DFT results

r²SCAN gives Ti5N6 (P3) a modulus of rigidity of 164 GPa and a Young's modulus of 400 GPa.
r²SCAN predicts that VP$_{2}$O$_{7}$ (C2/c, monoclinic) has a density of 3.09 g/cm^3, a decomposition energy ΔE$_{d}$ (compound minus competing phases) of 17 meV/atom and a cohesive energy of 5.55 eV/atom.
r²SCAN predicts that GdZr$_{6}$MoO$_{16}$ (I422, tetragonal) has a net magnetic moment μ of 0.0 μ_B/atom.
HSE06 predicts that Nd5Al3Ti3O18 (C2/m) has a density of 6.24 g/cm^3 and a decomposition energy ΔE$_{d}$ (compound minus competing phases) of 26 meV/atom.
optB86b-vdW predicts that In$_{3}$Mo$_{2}$S$_{7}$ (P$\bar{6}$, hexagonal) has an enthalpy of formation of -0.7 eV/atom.
r2SCANh predicts that La$_{8}$Ta$_{6}$WSiO$_{32}$ (P1, triclinic) has a computed smallest direct band-gap energy E$_{g}$,dir of 4.31 eV, a density of 7.56 g/cm^3 and a decomposition energy ΔE$_{d}$ (compound minus competing phases) of 37 meV/atom.
r²SCAN predicts that a (0001)-oriented KBa$_{3}$CdAsS$_{3}$ surface (R3m, rhombohedral) (remark: may be polar) has a surface energy per unit area of 0.3 J m-2.
HSE06+D3 predicts that (NO$_{2}$)$_{8}$Au(PF$_{6}$)$_{7}$F$_{6}$ (Cmmm, orthorhombic) has an average volume per atom of 13 Å³/atom.
the study of adsorption in BEEF-vdW (on RPBE's structures) predicts that a (100)-oriented BiPtTe surface (Pca2$_{1}$, orthorhombic) (slab: large) has a Bayesian error estimate σ for the adsorption energy of hydrogen (BEEF-vdW) of 0.07 eV, a BEEF-vdW ensemble standard deviation of the CO adsorption energy of 0.13 eV and a σ$_{BEEF}$-vdW(ΔE$_{ads}$(H) − ΔE$_{ads}$(CO)) of 0.09 eV.
r²SCAN gives NdRuSi$_{2}$ (P2$_{1}$/m, monoclinic) an average volume per atom of 18 Å³/atom. As measured, it has a volume of 18.17 Å³/atom (diffraction).
r2SCAN+U+rVV10 gives HgCo$_{3}$Si$_{4}$O$_{11}$Cl$_{2}$ (Cm, monoclinic) (remark: the magnetic order is undecided) a net magnetic moment μ of 0.4 μ_B/atom.
r²SCAN predicts that InNbBO$_{3}$N (P3, trigonal) has an enthalpy of formation of -2.0 eV/atom.
r2SCAN+U+rVV10 predicts that Na2Co5O10 (C2/m) has an enthalpy of formation of -1.2 eV/atom.
r²SCAN gives KBa$_{7}$Ir$_{4}$Ta$_{4}$O$_{24}$ (P$\bar{4}$3m, cubic) (remark: the magnetic order is undecided) a maximum magnetic moment on an individual atom of 0.11 μB, a net magnetization of 0.02 T, an unsigned degree of spin polarisation at E$_{F}$ of 55 % and an energetic preference for ferromagnetism over the lowest-lying alternative ordering of 2.2 meV per magnetic atom.
HSE06 gives BaGeSiO$_{5}$ (P2$_{1}$/c, monoclinic) an enthalpy of formation of -2.6 eV/atom.
r²SCAN gives a (01$\bar{1}$8)-oriented Ni$_{3}$Ga$_{4}$ surface (R$\bar{3}$m, rhombohedral) (spin polarization neglected) an electron work function of 4.8 eV.